hybrid DFT (HSE06) gives NiPdF6 (R-3, no. 148) (magnetic moments in a 90° spiral) a largest local spin magnetic moment μ_spin of 1.742 μ_B and a ΔE with respect to the FM-start solution of -3.455 meV per Ni atom.
DFT (PBEsol) predicts that wurtz-stannite FeCu2SiS4 (magnetic moments in a 90° spiral) has a largest local spin magnetic moment μ_spin of 3.027 μ_B. When FeCu2SiS4 (Pmn21) is measured, the ordered moment is 2.9 μB (for Fe, give or take 0.1, at 2 K, by neutron diffraction, on a powder).
DFT (r2SCAN) predicts that FeCuBr2I2 (P1, no. 1) (biaxially strained by +2% in the (010) plane) has a largest local spin magnetic moment μ_spin of 3.732 μ_B, a strain energy per atom of 1.725 meV atom⁻¹ and an average in-plane normal stress (+ tensile, − compressive) of 0.395 GPa.
DFT (r2SCAN) predicts that zircon-type VGdO4 has a largest local spin magnetic moment μ_spin of 6.751 μ_B.
r²SCAN+D3(BJ) predicts that C12H12Br2Cl2CuN2 (P-1, no. 2) (biaxially strained by +3% in the (001) plane) has a largest local spin magnetic moment μ_spin of 0.542 μ_B.
AM05+SOC gives WUB4 (Cmmm, no. 65) (biaxially strained by +2% in the (001) plane) (remark: doubtful) a largest local spin magnetic moment μ_spin of 0.317 μ_B.
hybrid DFT (HSE06) predicts that Cr2MnSiSe6 (R3, no. 146) (biaxially strained by -1% in the (0001) plane) has a largest local spin magnetic moment μ_spin of 4.520 μ_B, a strain energy per atom of 1.951 meV atom⁻¹ and an average in-plane normal stress (+ tensile, − compressive) of -1.518 GPa.
DFT (PBEsol) predicts that LaCmBr3Cl3 (P-6) (+1.5% uniaxial strain along [11-20]) has a largest local spin magnetic moment μ_spin of 6.729 μ_B, a strain energy per atom of 0.493 meV atom⁻¹ and an axial stress under uniaxial loading (tensile positive) of 0.466 GPa.
PBEsol+U gives GaVF3 (Pm-3m, no. 221) (biaxially strained by -1% in the (001) plane) a largest local spin magnetic moment μ_spin of 2.716 μ_B.
hybrid DFT (HSE06) gives RuLuCa2O6 (P4/mmm, no. 123) a largest local spin magnetic moment μ_spin of 2.060 μ_B.
DFT (r2SCAN) predicts that NiGeO3 (R-3) (R-3 order with 62% unlike pairs) (remark: not the ground state) has a largest local spin magnetic moment μ_spin of 1.668 μ_B and an E − E(R-3 order, 25% unlike pairs) of 154.4 meV atom⁻¹.
HSE03 predicts that FeCaSrRaS6 (F-43m, no. 216) (antiferromagnetic order between adjacent (001) planes) has a largest local spin magnetic moment μ_spin of 2.986 μ_B.
hybrid DFT (HSE06) gives CuNpSe2 (P21/c, no. 14) a largest local spin magnetic moment μ_spin of 3.696 μ_B.
rMS-RPBEl predicts that PtRhMnTa (Pmmm, no. 47) (uud state) has a largest local spin magnetic moment μ_spin of 2.922 μ_B.
DFT (PBE) predicts that Al9VMg3Si5 (P-62m, no. 189) has a largest local spin magnetic moment μ_spin of 0.000 μ_B.
TM predicts that C4H12CuN2O6 (C2/c, no. 15) has a largest local spin magnetic moment μ_spin of 0.632 μ_B.
DFT-LDA predicts that PtFeBa2N (P4/mmm, no. 123) (under an applied pressure of 4 GPa) (remark: doubtful: differences from other cells or methods may come from unequal k-meshes, smearings or other settings) has a largest local spin magnetic moment μ_spin of 2.253 μ_B.
hybrid DFT (HSE06) predicts that VSr2GeO6 (Fm-3m, no. 225) (+2.25% [001]/[110] shear strain) has a largest local spin magnetic moment μ_spin of 0.957 μ_B.
DFT (PBEsol) gives VCaRbI2Cl4 (C2, no. 5) (antiferromagnetic order between adjacent (010) planes) a largest local spin magnetic moment μ_spin of 1.845 μ_B and an energy relative to the ferromagnetically initialized configuration of 9.79 meV per V atom.
SCAN gives CaMnF6 (P312) a largest local spin magnetic moment μ_spin of 2.701 μ_B.
DFT (PBEsol) gives Ba2MnTeO6 (I4/mmm) (remark: not the ground state) a largest local spin magnetic moment μ_spin of 4.109 μ_B. When Ba2MnTeO6 (Fm-3m) is measured, the ordered moment is 4.34 μB (for Mn, 2.1 K, neutron powder diffraction).
DFT (r2SCAN) gives CoAuNa2O4 (Pm, no. 6) (under an applied pressure of 6 GPa) a largest local spin magnetic moment μ_spin of 1.573 μ_B.
MS-PBEl gives PbCo2F6 (P-31m) a largest local spin magnetic moment μ_spin of 2.757 μ_B.
DFT (r2SCAN) gives FeK2RbF6 (P21/c, no. 14) a largest local spin magnetic moment μ_spin of 4.290 μ_B.